DFT results

## ZrRhPdCu [Pmmm]
PET-OMat-S (machine-learned potential) results
bulk modulus: 170 GPa

## Ag2PdCa3 [P4/mmm]
HSE06 hybrid DFT results
bulk modulus: 41 GPa

## RbScTe2 [R-3m]
PET-MAD-S 1.6 (machine-learned potential) results
bulk modulus: 32 GPa

## Pb2TlRbCl6 [R3]
DFT (PBEsol) results
bulk modulus: 22 GPa

## SnCu3Sr2 [R-3m]
DFT (PBEsol) results
bulk modulus: 58 GPa

## Al2AgPtTi2 [P-6m2]
PET-OMAD-S (machine-learned potential) results
bulk modulus: 139 GPa

## AuWSe4 [P2/m]
SevenNet-0 (machine-learned potential) results
remark: doubtful: it relaxed to a cell whose proportions differ from the given one's by over 8%
bulk modulus: 23 GPa

## Cu2Mg2Ba3As4 [P-3m1]
PET-OMat-S+D3(BJ) (machine-learned potential) results
bulk modulus: 52 GPa

## Ga2Cu4Pt5Ni [C2/m]
MACE-MPA-0 (machine-learned potential) results
bulk modulus: 179 GPa

## WVB4 [Immm]
DFT (PBEsol) results
bulk modulus: 323 GPa

## scandium vanadate (ScVO4) [P2/c]
PET-OMAD-S (machine-learned potential) results
bulk modulus: 160 GPa
measured: ScVO4 (zircon, I41/amd): bulk modulus = 178 GPa (300 K, high-pressure powder XRD)

## SrK2I4 [C2/m]
DFT (PBEsol) results
bulk modulus: 9 GPa